Calculated properties

compound; space group; case; method; remark; result; expt.
wurtzite GaSb; -; interstitial hydrogen atom; HSE06 hybrid DFT; -; "(+/−) level relative to the valence band maximum 0.30 eV; (+/−) level's depth below the conduction band minimum 0.44 eV"; -
Ta₄C₃N; Pm3̄m, #221; (210) facet, Ta₂C₂-terminated, with Ta₂CN beneath and, on the other side, Ta₂CN-terminated, with Ta₂C₂ beneath; r2SCAN meta-GGA; -; "γ_avg 2.34 J m-2; tensile surface stress averaged over both faces and all in-plane directions 1.9 N/m"; -
rock-salt ScSe; Fm-3m; neutral Se vacancy, Se-rich; r2SCAN meta-GGA; -; defect formation enthalpy ΔHf 4.07 eV; -
Li3P7; P212121; As on P's site, site 4a at 0.03 0.93 0.23, in the growth that favours it most; r2SCAN with HSE06 band edges; further charges may be stable; "E_form at the VBM (q = +2) 0.29 eV; E_form at the VBM (q = 0) 0.08 eV; E_form at the VBM (q = -1) 2.40 eV; E_form at the VBM (q = -2) 4.55 eV"; -
GdTa₃O₉; C2/m, #12; (201) facet, Gd-terminated, with 2 O beneath; r2SCAN meta-GGA; -; calculated surface bandgap Eg 3.00 eV; -
β-Ga2O3; C2/m; F on O's site next to Zr on Ga's site; PBE0; -; Eb (energy cost of separating the pair) for F_O (q = +1) + Zr_Ga (q = +1) → (F_O–Zr_Ga) (q = +2) -0.60 eV; -
K₃P₆N₁₁; P4₁32, #213; nitrogen vacancy, 12d site (0.12, 0.2, 0.45), in equilibrium with the host's decomposition products; r2SCAN with HSE06 band edges; further charges may be stable; formation energy with the Fermi level at midgap 2.30 eV; -
Ge2SeS; P21/m; S vacancy; r2SCAN+rVV10 with HSE06 band edges; -; "zero-phonon line energy E_ZPL for capture of an electron by the defect with charge +2 1.08 eV; dFC (electron capture, initial charge state +2) 0.50 eV; average phonon energy ⟨ħω⟩ for electron trapping at a defect of charge +2 10 meV; Huang–Rhys factor (lower bound) for electron capture in the +2 charge state 51.4; classical ΔEb for nonradiative electron capture at charge +2 0.17 eV; emission maximum assuming radiative electron capture by a center of charge +2 0.58 eV"; -
double perovskite NaCa₂IO₆; -; substitutional magnesium on the sodium site, in equilibrium with the host's decomposition products; r2SCAN with HSE06 band edges; -; formation energy with the Fermi level at midgap 0.92 eV; -
Ba₃Hf₂O₇; I4/mmm, #139; oxygen vacancy, 2b lattice site, (x, y, z) = (0, 0, 0.5), growth limit where this defect forms most easily; r2SCAN with HSE06 band edges; further charges may be stable; "E_form at the VBM (q = +2) -6.25 eV; E_form at the VBM (q = +1) -2.94 eV; E_form at the VBM (q = 0) 1.40 eV"; -
Zr₆FeGa₂; P6̄2m, #189; (0001) facet, Zr₃Fe-terminated, with Zr₃Ga₂ beneath and, on the other side, Zr₃Ga₂-terminated, with Zr₃Fe beneath; r2SCAN meta-GGA; -; "γ_avg 1.73 J m-2; tensile surface stress averaged over both faces and all in-plane directions 1.8 N/m"; -
KNH₂SO₃; Pbcm, #57; (011) facet, H-terminated, with N, H (out of HO), O (out of HO), O, S, O and 2 K beneath, from the bulk band edges; HSE06 hybrid DFT; -; electron affinity χ 0.01 eV; -
BaGe₄O₉; P321, #150; germanium vacancy, 6g (0.15, 0.66, 0.59); r2SCAN with HSE06 band edges; The perfect crystal gains by a distortion that a defect or a carrier set off in another calculation, so it is probably unstable at 0 K, and these numbers are for the undistorted form; "(3−/4−) level relative to the valence band maximum 3.69 eV; (3−/4−) level's depth below the conduction band minimum 1.51 eV"; -
double perovskite La₂MgGeO₆; -; substitutional erbium on the lanthanum site; r2SCAN with HSE06 band edges; 4f levels left out; "(+/0) level relative to the valence band maximum 0.67 eV; (+/0) level's depth below the conduction band minimum 5.33 eV"; -
AuSn; Pnma; neutral Sn vacancy, Sn-rich; r2SCAN meta-GGA; -; E_f (unrelaxed) 1.09 eV; -
La₃CuO₂S₃; Pnma, #62; lanthanum-on-copper antisite; r2SCAN with HSE06 band edges; further charges may be stable; "number of unpaired electrons in the +2 charge state 0.00; number of unpaired electrons in the +1 charge state 1"; -
Zn₂SnO₄; Cmmm, #65; zinc vacancy; r2SCAN with HSE06 band edges; further charges may be stable; "number of unpaired electrons in the +2 charge state 2; number of unpaired electrons in the -1 charge state 1; number of unpaired electrons in the -2 charge state 0.00"; -
CdAl4Sb4S; R3m; (01-120) surface, ending in CdS over Al4Sb4, from the bulk band edges; HSE06 hybrid DFT; -; electron affinity χ 3.95 eV; -
Cd₀.₃₇₅Zn₀.₆₂₅Te; P6₃mc, #186; random solid solution; r2SCAN+rVV10; -; "average Zn–Te nearest-neighbor distance 2.65 Å; average Cd–Te nearest-neighbor distance 2.80 Å"; -
NiRhP; P4/nmm, #129; Se at infinite dilution; r2SCAN meta-GGA; it replaces P; "ΔH_sol at saturation 1.18 eV; ΔV 5.4 Å³ per solute atom"; -
1T-NbSe2; P-3m1; (0001) surface, ending in Se over Nb; r2SCAN+rVV10; -; work function φ 5.11 eV; NbSe2 (P63/mmc): work function = 5.9 eV
LaZnB₅O₁₀; P2₁/c, #14; (001) facet, terminated by BO (out of BO₂), with O (out of BO₂) and B beneath, from the bulk band edges; HSE06 hybrid DFT; -; electron affinity χ 1.17 eV; -
Sr2PO3N; Pnma; Er on Sr's site, site 4c at 0.01 0.25 0.2, in the growth that favours it most; r2SCAN with HSE06 band edges; further charges may be stable; formation energy with the Fermi level at midgap 0.81 eV; -
LaBiCu₂O₂S₂; P4mm, #99; substitutional zirconium on the lanthanum site; HSE06 hybrid DFT; -; "(+/0) level relative to the valence band maximum 1.42 eV; (+/0) level's depth below the conduction band minimum 0.00 eV"; -